Task: estimate the DFT-HSE06 result for In4SnSb2Se [Ama2] (remark: doubtful: it includes the strain energy of another functional's geometry).
Answer: ΔHf -0.2 eV/atom

Task: estimate the DFT-r2SCAN result for B2 RhIn (+3% isotropic strain within the (001) plane).
Answer: crystallographic density Dx 10.68 g/cm^3, mean nearest-neighbour (NN) spacing 2.804 angstrom, minimum first-shell distance around Rh 2.804 angstrom, longest Rh–neighbour distance in the first coordination sphere 2.804 angstrom and lattice strain Δd/d0 of the (001) planes -3.498 %

Task: estimate the DFT (LDA) result for Nb4Mo3Ni2 [P-3m1] (-1.5% [1-100] uniaxial strain).
Answer: electronic DOS in a window of about ±0.2 eV centered on the Fermi energy 1.095 states/eV per atom

Q: What does DFT-PBEsol give for InFeB2O6 [R-3] (two-up, one-down spin sequence) (remark: doubtful)?
A: The calculated electronic band gap is 0.8 eV.

Task: estimate the DFT-r2SCAN result for Pt3Ni3Cd2 [Pmmm].
Answer: ΔHf -0.1 eV/atom

Experimentally, Pb2MoO5 (C2/m) has a band gap of 4.25 eV (single crystal, optical absorption edge).
Q: What does DFT-HSE06 give for Pb2MoO5 [I4mm]?
A: The calculated electronic band gap is 3.4 eV.

Task: estimate the MACE-MPA-0 (machine-learned potential) result for MnRu4Pb3 [I4/mmm].
Answer: ΔHf 0.4 eV/atom

Q: What does DFT-PBEsol give for CaCoNi2Ga4 [R-3m] (-1.5% biaxial strain in the (10-10) plane)?
A: The strain energy is 3.230 meV/atom and the mean biaxial stress (tension positive) is -1.893 GPa.

Q: What does DFT-r2SCAN give for MgY2SiN4 [I-42m]?
A: The C13 is 118.4 GPa, the C33 is 129.1 GPa, the C44 is 47.44 GPa, the Voigt-Reuss-Hill Poisson ratio ν_VRH is 0.372, the aggregate compressional wave velocity VP is 6.508 km s⁻¹ and the polycrystalline transverse sound velocity is 2.936 km s⁻¹.

Task: estimate the DFT-r2SCAN result for YCoZn4 [F-43m] (at 7.5 GPa).
Answer: hole eff. mass (directional harmonic avg.) 0.219 m₀

Q: What does rVV10 give for C3H5N9 [P-1] (-3% biaxial strain in the (001) plane)?
A: The me* is 2.40 m₀.

Q: What does DFT-PBEsol give for NbZrInC [P-3m1]?
A: The ΔHf is -0.6 eV/atom.

Q: What does DFT-PBEsol give for KCoO2 [R-3m] (remark: doubtful)?
A: The hole eff. mass (directional harmonic avg.) is 5.491 m₀.

Q: What does PET-OMat-S (machine-learned potential) give for Sc2NbAs3 [I4/mmm]?
A: The bulk modulus K is 101 GPa.

Q: What does PET-MAD-S 1.6 (machine-learned potential) give for K2NaZnF6 [I4/m] (remark: doubtful)?
A: The V/N is 14 Å³ per atom.

Q: What does DFT-PBEsol give for AgAlGeS4 [I-4]?
A: The lattice parameter along the a axis is 5.594 angstrom, the lattice parameter c is 9.812 angstrom, the crystallographic density Dx is 3.631 g/cm^3, the mean nearest-neighbour (NN) spacing is 2.281 angstrom, the minimum first-shell distance around S is 2.240 angstrom and the longest S–neighbour distance in the first coordination sphere is 2.493 angstrom.